Calculated properties

| compound | space group | system | theory | remark | result | measured |
|---|---|---|---|---|---|---|
| Ta3NbTi2C6 | C2 | at 20 GPa | DFT-PBEsol | - | density of states within about 0.4 eV of the Fermi level 0.295 states/eV per atom | - |
| VMnZn | Ama2 | - | DFT-PBE | - | density of states within about 0.4 eV of the Fermi level 0.907 states/eV per atom | - |
| Si2CGe | Pm, no. 6 | -0.75% biaxial strain in the (001) plane | DFT-PBE | - | density of states within about 0.4 eV of the Fermi level 0.117 states/eV per atom; energy relative to the unstrained cell 1.548 meV/atom; mean in-plane stress, positive in tension -2.107 GPa | - |
| NiCo5HfGe6 | Cmm2, no. 35 | +1.5% uniaxial strain along [100] | DFT-PBEsol | - | density of states within about 0.4 eV of the Fermi level 0.714 states/eV per atom; spin polarisation near the Fermi level 1.86 %; largest spin moment on one atom 0.198 μB; energy relative to the unstrained cell 2.151 meV/atom; uniaxial stress, positive in tension 3.723 GPa | - |
| Fe6HfGe6 | P6/mmm, no. 191 | no spin | DFT-PBEsol | doubtful | density of states within about 0.4 eV of the Fermi level 1.372 states/eV per atom | - |
| Zr10AlCd6Sn | P-31m | - | vdW-DF-cx | - | density of states within about 0.4 eV of the Fermi level 1.123 states/eV per atom | - |
| WNb3O8 | Cmmm, no. 65 | - | DFT-PBEsol | doubtful: the cell isn't fully relaxed | density of states within about 0.4 eV of the Fermi level 0.462 states/eV per atom | - |
| SnMn3N | P-4m2, no. 115 | - | PBE+U | - | density of states within about 0.4 eV of the Fermi level 0.424 states/eV per atom; largest spin moment on one atom 3.859 μB | SnMn3N (Pm-3m): ordered moment = 2.5 μB (powder, for Mn, 250 K, neutron diffraction) |
| AlGa5P3Sb3 | R3, no. 146 | - | DFT-PBEsol | - | density of states within about 0.4 eV of the Fermi level 0.079 states/eV per atom | - |
| Sr4SbNbO8 | C2/m | - | DFT-PBE | doubtful | density of states within about 0.4 eV of the Fermi level 0.137 states/eV per atom | - |
| Zn4CuRe3 | Im-3m, no. 229 | on the lattice of Mn3CuZn4 | DFT-PBE | - | density of states within about 0.4 eV of the Fermi level 0.800 states/eV per atom | - |
| Ta2Si4C5Ge | P3m1, no. 156 | - | r²SCAN+rVV10 | - | density of states within about 0.4 eV of the Fermi level 0.255 states/eV per atom | - |
| Nb5TaC6 | Pmm2, no. 25 | - | DFT-PBEsol | - | density of states within about 0.4 eV of the Fermi level 0.742 states/eV per atom | - |
| ReMo3S4Te4 | Pm, no. 6 | - | DFT (LDA) | - | density of states within about 0.4 eV of the Fermi level 0.353 states/eV per atom | - |
| SnW3S6Se2 | Pm, no. 6 | - | GFN1-xTB (tight binding) | - | density of states within about 0.4 eV of the Fermi level 0.175 states/eV per atom | - |
| MnCd3As2I2 | P3m1, no. 156 | no spin | DFT (r2SCAN) | - | density of states within about 0.4 eV of the Fermi level 0.539 states/eV per atom | - |
| G-phase Ni16Ti6Ge7 | - | - | DFT (r2SCAN) | - | density of states within about 0.4 eV of the Fermi level 0.645 states/eV per atom | - |
| TaNb2N3 | C2/m | at 10 GPa | DFT (r2SCAN) | - | density of states within about 0.4 eV of the Fermi level 0.361 states/eV per atom | - |
| Mo2W2Se3Te5 | Pm, no. 6 | - | PBE+D3(BJ) | - | density of states within about 0.4 eV of the Fermi level 0.336 states/eV per atom | - |
| Pb3Si4C5Ge2 | Cm, no. 8 | - | DFT (r2SCAN) | - | density of states within about 0.4 eV of the Fermi level 0.243 states/eV per atom | - |
| indium | R-3m, no. 166 | - | optB88-vdW | - | density of states within about 0.4 eV of the Fermi level 0.467 states/eV per atom | - |
| V3Au2S6Te | P-62m, no. 189 | on the lattice of Ag2V3S6Te | DFT (LDA) | doubtful: the average over energy may be far from the value at the Fermi level itself, and can even change the other way | density of states within about 0.4 eV of the Fermi level 0.400 states/eV per atom | - |
| Pd2CoRuSi8 | P4mm, no. 99 | - | DFT-PBEsol | - | density of states within about 0.4 eV of the Fermi level 0.295 states/eV per atom | - |
| Nb3Ta3C2As4 | P-3m1, no. 164 | - | DFT-PBE | - | density of states within about 0.4 eV of the Fermi level 0.701 states/eV per atom | - |